DFT results

1. HfTaNb4B8 (space group C2/m, No. 12): OFR2 ΔEf -0.9 eV atom⁻¹
2. Sc5RhPd4 (space group P4/mmm, No. 123): r2SCAN ΔEf -1.0 eV atom⁻¹
3. Ti3Al (space group P63/mmc): MS1 (remark: doubtful: it includes the strain energy of another functional's geometry) ΔEf -0.3 eV atom⁻¹ [experiment: formation enthalpy -96 kJ/mol]
4. CaP (space group P-62m): BEEF-vdW ΔEf -1.1 eV atom⁻¹
5. HfPdAgAl (space group F-43m, No. 216): PBEsol ΔEf -0.5 eV atom⁻¹
6. Hf3Co2Cu2Au (space group Ama2, No. 40): r²SCAN+rVV10 (remark: doubtful: it includes the strain energy of another functional's geometry) ΔEf -0.3 eV atom⁻¹
7. HfTiV2Mo8 (space group Pmm2): PET-OMat-S (machine-learned potential) ΔEf 0.1 eV atom⁻¹
8. Au5In (space group P2/m): PBEsol ΔEf -0.1 eV atom⁻¹
9. ZnAl4As4Se (space group R3m, No. 160): r2SCAN ΔEf -0.7 eV atom⁻¹
10. RhPtNiGa (space group F-43m): r2SCAN (remark: doubtful: it includes the strain energy of another functional's geometry) ΔEf -0.4 eV atom⁻¹
11. ordered SrNi2Mg1.5Zn1.5 (space group Cmmm, No. 65): PET-OMat-S (machine-learned potential) ΔEf -0.1 eV atom⁻¹
12. Ti2VMo2 (space group R-3m): r2SCAN ΔEf -0.1 eV atom⁻¹
13. PtCu2Ag3 (space group Cm): LDA (remark: doubtful: it includes the strain energy of another functional's geometry) ΔEf 0.1 eV atom⁻¹
14. Sn8Bi2AsP3 (space group Pm): PBEsol ΔEf 0.0 eV atom⁻¹
15. VRu3 (space group P6_3/mmc, No. 194): mBEEF (remark: doubtful: it includes the strain energy of another functional's geometry) ΔEf -0.1 eV atom⁻¹
16. PtNi2Ga (space group I-4m2, No. 119): PBEsol ΔEf -0.4 eV atom⁻¹
17. ordered MoReS2.5Se1.5 (space group Pm, No. 6): LDA (remark: doubtful: it includes the strain energy of another functional's geometry) ΔEf -0.7 eV atom⁻¹
18. TiNiGeSi (space group Pmn2_1, No. 31): PBEsol ΔEf -0.5 eV atom⁻¹
19. K2Ag2GeSe4 (space group Fddd): MACE-MPA-0 (machine-learned potential) ΔEf -0.6 eV atom⁻¹
20. Hf2Sn2PtSe10 (space group Cm, No. 8): r²SCAN+rVV10 ΔEf -0.9 eV atom⁻¹
21. Mo3PtSe4Te4 (space group R3m, No. 160): r2SCAN ΔEf -0.4 eV atom⁻¹
22. PdBiAs (space group P213): r²SCAN+SOC (remark: doubtful: it includes the strain energy of another functional's geometry) ΔEf -0.2 eV atom⁻¹
23. CaSc4Ga5 (space group P4/mmm): PET-OMAD-S (machine-learned potential) ΔEf -0.6 eV atom⁻¹
24. strontium pyrotantalate (space group Cmcm, No. 63): r2SCAN ΔEf -3.4 eV atom⁻¹